Calculated properties

Within r²SCAN, HfTi4C2N3 (space group R3m) (-0.5% biaxial strain in the (0001) plane) is found to have a density of states within about 0.2 eV of the Fermi level of 0.275 states/eV per atom, an energy relative to the unstrained cell of 1.075 meV/atom and a mean in-plane stress, positive in tension of -3.064 GPa.

hexagonal Co4InGe (space group P-6m2) was studied in GGA-PBE, where its density of states within about 0.2 eV of the Fermi level equals 1.746 states/eV per atom, its spin polarisation near the Fermi level equals -64.64 % and its largest spin moment on one atom equals 1.325 μB.

tetragonal lead(II) fluoride (PbF2) (space group P41212) was studied in GGA-PBEsol, where its volume equals 17.7 Å³/atom. When PbF2 (Fm-3m) is measured, the volume is 18.02 Å³/atom (diffraction).

Within GGA-PBE, rhombohedral ordered Mg0.4Zn0.6S (space group R3m) (-1.5% biaxial strain in the (0001) plane) is found to have a mean electron mass of 0.20 m_e.

Within WC, Li2NbAsO6 (space group R-3) (remark: doubtful: it includes the strain energy of another functional's geometry) is found to have an energy of formation of -2.06 eV/atom.

tetragonal ordered Mg0.25Zn0.75O (space group I-42m) (-0.75% biaxial strain in the (100) plane) was studied in PET-OMat-S (machine-learned potential), where its energy relative to the unstrained cell equals 0.451 meV/atom and its mean in-plane stress, positive in tension equals -0.806 GPa.

trigonal InGa3TeSe3 (space group P3m1) was studied in MACE-MPA-0+D3(BJ) (machine-learned potential) (remark: without LO-TO splitting), where its top optical phonon equals 278 cm-1.

tetragonal PdAuAg6 (space group P4/mmm) (-2.4% biaxial strain in the (001) plane) was studied in EAM (force field), where its energy relative to the unstrained cell equals 6.583 meV/atom and its mean in-plane stress, positive in tension equals -2.853 GPa.

Within GGA-PBEsol, tetragonal CsTlF2 (space group P4/mmm) is found to have a hole mass (harmonic mean over directions) of 0.698 m_e.

trigonal Cd3Sn3SSe5 (space group P3m1) was studied in PBE+D3, where its hole mass (harmonic mean over directions) equals 0.836 m_e.

Within GGA-PBE, tetragonal Ga3Sb2As (space group I-4m2) is found to have a calculated band gap of 0.00 eV.

Within PET-MAD-S 1.6 (machine-learned potential), orthorhombic MoRuN2 (space group Pnnm) is found to have a volume of 9.9 Å³/atom.

monoclinic BaCaSn2O6 (space group Pm) was studied in SevenNet-l3i5 (machine-learned potential), where its volume equals 14.2 Å³/atom.

cubic double perovskite barium iron molybdate (at 4.5 GPa) was studied in GGA-PBE, where its density of states within about 0.2 eV of the Fermi level equals 0.193 states/eV per atom, its spin polarisation near the Fermi level equals -100 % and its largest spin moment on one atom equals 3.707 μB. In experiments on Ba2FeMoO6 (Fm-3m) at ambient pressure, the ordered moment is 4.1 μB (for Fe, 10 K, neutron powder diffraction).

Within rigid-ion Morse (force field), cubic copper(I) oxide (Cu2O) (space group Pn-3m) (-3% uniaxial strain along [111]) is found to have a lowest optical phonon at the zone centre (negative if imaginary) of -49.96 cm⁻¹.

hexagonal GST (space group P-3m1) was studied in HSE, where its calculated smallest direct gap equals 0.473 eV. In the lab, it shows an optical gap of 0.5 eV (hexagonal).

tetragonal CuIn2Te4 (space group I-4) (+2% biaxial strain in the (100) plane, other dimensions held) was studied in GGA-PBEsol, where its calculated band gap equals 0.00 eV.

Within rSCAN, WO3 (space group Pm-3m) is found to have a calculated band gap of 0.92 eV. When WO3 (monoclinic, P21/c) is measured, the band gap is 2.8 eV.

Within mBJ, CdHg2Zn2S5 (space group Imm2) (+0.75% biaxial strain in the (010) plane) is found to have a mean electron mass of 0.23 m_e.

Within GGA-PBEsol, HfZr2TiO8 (space group C222) (+2.4% biaxial strain in the (001) plane) is found to have a volume of 13.6 Å³/atom.

Within B3LYP, tetragonal NaCuCl2 (space group P4/mmm) is found to have a calculated smallest direct gap of 3.789 eV.

Within PBEsol+D3(BJ)-ATM, tetragonal zinc selenide (ZnSe) (space group P4/nmm) is found to have a calculated band gap of 1.40 eV. Measurements on ZnSe (zincblende, F-43m) find a band gap of 2.82 eV (direct).

monoclinic ordered Sc0.75In0.25N (space group C2/m) (-1.5% biaxial strain in the (001) plane, other dimensions held) was studied in GGA-PBE, where its mean electron mass equals 0.46 m_e.

Within GGA-PBEsol, monoclinic In2FeAlO6 (space group C2/m) is found to have a volume of 10.2 Å³/atom.

α-PbO2-type tin dioxide was studied in SCAN, where its calculated smallest direct gap equals 1.828 eV. When SnO2 (Pbcn) is measured, the band gap is 3.74 eV (film, optical transmission).

rhombohedral CdSi2 (space group R-3m) was studied in r²SCAN, where its density of states within about 0.2 eV of the Fermi level equals 0.301 states/eV per atom.

1T-hafnium disulfide (space group P-3m1) (+1% uniaxial strain along [1-100]) was studied in PBE+D3(BJ), where its volume equals 21.7 Å³/atom.

Within r²SCAN, InBPAs (space group P3m1) is found to have a density of states within about 0.4 eV of the Fermi level of 0.349 states/eV per atom.

NaVO2 (space group R-3m) was studied in GGA-PBEsol (remark: not the ground state), where its density of states within about 0.2 eV of the Fermi level equals 0.762 states/eV per atom, its mean Fermi velocity equals 0.928 10⁵ m/s, its spin polarisation near the Fermi level equals 93.42 % and its largest spin moment on one atom equals 1.782 μB. In the lab, NaVO2 (C2/m) shows an ordered moment of 0.98 μB (powder, for V).

A 2D slab of In2GaSe4 (+1.5% biaxial strain in its plane) was studied in RPBE (remark: doubtful), where its work function equals 3.97 eV.

Within SCAN, CuNbO3 (space group R-3c) is found to have a calculated band gap of 0.47 eV. When CuNbO3 (monoclinic, C2/m) is measured, the band gap is 2.0 eV.

rhombohedral ordered Ga0.5Al0.5 (space group R-3m) (+3% biaxial strain in the (10-10) plane) was studied in GGA-PBE (remark: doubtful), where its lattice constant c equals 14.22 Å, its mean distance to the nearest neighbour equals 2.880 Å and its shortest distance from Ga to its first shell of neighbours equals 2.880 Å.